Within GFN1-xTB (tight binding), zincblende Si0.5Ge0.5 in #216 is found to have a volume of 23.1 Å³ per atom.

Within GFN1-xTB (tight binding), TaW3S8 in #25 (under an applied pressure of 8 GPa) is found to have a volume of 15.3 Å³ per atom.

Within SevenNet-l3i5+D3(BJ) (machine-learned potential), LuScO2Br2 in #99 (ε_biax = -3.6% in the (001) plane) is found to have a volume of 17.9 Å³ per atom.

Cu2ZnSnSe4 in I-42m (-3% uniaxial strain along [001]) was studied in DFT-PBEsol, where its volume equals 22.6 Å³ per atom. Experiment gives unstrained Cu2ZnSnSe4 (I-42m) a volume of 22.93 Å³/atom (diffraction).

lanthanum yttriate (LaYO3) in #156 was studied in DFT (LDA), where its volume equals 14.3 Å³ per atom.

Within DFT-PBE, Ti2HfVSi8 in C222 is found to have a volume of 14.4 Å³ per atom.

Within DFT-PBE, Pd5AuSn2 in #38 is found to have a volume of 17.2 Å³ per atom.

Zr3Ti5Si8 in Pmm2 (at 4 GPa) was studied in DFT-PBE, where its volume equals 15.6 Å³ per atom.

NaHNb2O6 in #146 was studied in AM05, where its volume equals 12.0 Å³ per atom.

Ga2AsBi in #115 (ε_biax = -2.25% in the (110) plane) was studied in SevenNet-0 (machine-learned potential), where its volume equals 27.8 Å³ per atom.

Within PBEsol+D3(BJ), Cu2SnS3 in Cc (+2.4% biaxial strain in the (001) plane) is found to have a volume of 19.5 Å³ per atom. As measured, unstrained Cu2SnS3 (Cc) has a volume of 20.11 Å³/atom (diffraction).

Within rev-vdW-DF2, CrMnP2S6 in #5 is found to have a volume of 18.9 Å³ per atom.

TiTaGe2Si2 in #22 was studied in DFT-PBEsol, where its volume equals 14.9 Å³ per atom.

ordered WS1.75Se0.25 in #156 (ε_biax = -1% in the (0001) plane) was studied in PBE+D3(BJ), where its volume equals 17.4 Å³ per atom.

SiGe2N4 in P21/m was studied in DFT (LDA), where its volume equals 11.3 Å³ per atom.

AlB3N2Sb2 in #8 was studied in PET-MAD-S 1.6 (machine-learned potential), where its volume equals 13.2 Å³ per atom.

Within DFT-PBEsol, Cu2InGaO4 in P-3m1 (+1.2% biaxial strain in the (0001) plane) is found to have a volume of 12.5 Å³ per atom.

delta′-niobium(III) nitride in #194 (P63/mmc configuration 2 prior to optimization) was studied in DFT-PBE, where its volume equals 10.6 Å³ per atom. As measured, it has a volume of 10.55 Å³/atom (diffraction).

EuFe6Al6 in #71 was studied in PBE+U, where its volume equals 14.4 Å³ per atom.

GST225 (Ge2Sb2Te5) in #8 was studied in DFT-r2SCAN, where its volume equals 31.8 Å³ per atom.

Within DFT-r2SCAN, Ta2NbCN2 in #6 is found to have a volume of 11.7 Å³ per atom.

D8m pentamolybdenum trisilicide was studied in DFT-PBE, where its volume equals 14.6 Å³ per atom. Experimentally, Mo5Si3 (I4/mcm) has a volume of 14.17 Å³/atom (diffraction).

Within PET-OMat-S (machine-learned potential), KCu2Se2 in I4/mmm (at 1.5 GPa) is found to have a volume of 21.0 Å³ per atom. Experiment gives KCu2Se2 (Fmmm) at ambient pressure a volume of 21.91 Å³/atom (diffraction).

Within PET-OMat-S (machine-learned potential), RuGe in Pm-3m is found to have a volume of 14.0 Å³ per atom.